{"formula": "Cs4BiTaBr12", "sg": "P-3m1", "xc": "DFT (PBE)", "calculated E_g [eV]": 1.1}
{"formula": "ZnSnO3", "sg": "R3c", "case": "+3% (0001) biaxial strain", "expt.": "unstrained ZnSnO3 (R3c): band gap = 3.4 eV", "xc": "DFT-LDA", "calculated E_g [eV]": 0.8}
{"formula": "Se", "sg": "Pbam", "expt.": "Se (grey selenium): band gap = 1.8 eV (300 K)", "xc": "HSEsol", "calculated E_g [eV]": 0.0}
{"formula": "Hg2CdTe3", "sg": "C2", "case": "+2.4% (001) biaxial strain, out-of-plane dimension fixed", "xc": "DFT-LDA", "calculated E_g [eV]": 0.4}
{"formula": "GaAlN2", "sg": "P3m1", "case": "ordering with P3m1 symmetry, 12% of pairs unlike", "xc": "DFT (PBEsol)", "calculated E_g [eV]": 2.2}
{"formula": "α-Sr2VO4", "sg": "I4/mmm", "expt.": "Sr2VO4 (I4/mmm): band gap = 0.2 eV (film, optical conductivity)", "xc": "HSE06 hybrid DFT", "calculated E_g [eV]": 0.0}
{"formula": "K2Ag2SeTe", "sg": "P4mm", "xc": "HSE06@PBE", "calculated E_g [eV]": 1.4}
{"formula": "SnO2", "sg": "P42/nmc", "expt.": "SnO2 (phase not stated): band gap = 3.6 eV (bulk, approximate)", "xc": "HSE06 hybrid DFT", "calculated E_g [eV]": 2.1}
{"formula": "TaNbN2", "sg": "P-6m2", "case": "uniaxial [11-20] strain of +4.5%", "xc": "r2SCAN meta-GGA", "calculated E_g [eV]": 0.0}
{"formula": "LaSnAlTiO6", "sg": "F-43m", "xc": "DFT-LDA", "calculated E_g [eV]": 2.0}
{"formula": "InTe", "sg": "I4/mcm", "expt.": "band gap = 0.4 eV (tetragonal TlSe-type, 77 K, scanning tunnelling spectroscopy)", "xc": "r2SCAN meta-GGA", "calculated E_g [eV]": 0.2}
{"formula": "Ti2S3Se", "case": "2D sheet, constrained to the Hf2S3Se lattice", "xc": "DFT (PBE)", "calculated E_g [eV]": 0.6}
{"formula": "SrCaTi2O6", "sg": "I-42m", "xc": "HSEsol", "calculated E_g [eV]": 3.6}
{"formula": "Li6PAs", "sg": "P-6m2", "case": "+4.5% (10-10) biaxial strain, out-of-plane dimension fixed", "xc": "GW (G0W0@PBE)", "calculated E_g [eV]": 1.4}
{"formula": "SnSi5C6", "sg": "P3m1", "xc": "DFT (PBEsol)", "calculated E_g [eV]": 0.7}
{"formula": "GeSnO4", "sg": "P21/c", "case": "+1.6% (001) biaxial strain, out-of-plane dimension fixed", "xc": "HSE06@PBE", "calculated E_g [eV]": 2.1}